First-principles data

crystal & space group & case & theory & remark & result & experimental value \\
\hline
GeSi2 & I-4m2 & +1.2% uniaxial strain along [001] & Tersoff (force field) & - & energy relative to the unstrained cell 0.957 meV/atom; uniaxial stress, positive in tension 1.231 GPa & - \\
cubic ScCuPtSn intermetallic & F4̄3m & - & HSE06 & - & density of states within about 0.2 eV of the Fermi level 0.228 states/eV per atom; mean Fermi velocity 5.828 10⁵ m/s & - \\
monoclinic magnesium tin zinc telluride MgSnZn₂Te₄ & C2/m & - & PBEsol & - & elastic Debye temperature 230.4 K & - \\
tetragonal tungsten oxide WO₃ & P4̄2₁m & (100) biaxial strain, ε = -2.25% & r2SCAN & - & volume 14 Å³ per atom & unstrained WO3 (P21/c): volume 13.22 Å³/atom (diffraction) \\
monoclinic Li₂InAlSe₃S & Cm & - & r2SCAN & doubtful & hole mass (harmonic mean over directions) 0.989 m_e & - \\
orthorhombic Li₄Mg₂Cd₂BiSb₃ & Fmm2 & - & PBEsol & - & bulk modulus 39 GPa & - \\
cubic aluminum vanadium oxide AlVO₄ & F4̄3m & +2% biaxial strain in (001), no Poisson relaxation & DD-RSH-CAM & - & computed band gap 8.0 eV & - \\
orthorhombic MgCuAl intermetallic & Cmcm & - & GAM & doubtful: it relaxed to a cell whose proportions differ from the given one's by over 8% & volume 16 Å³ per atom & - \\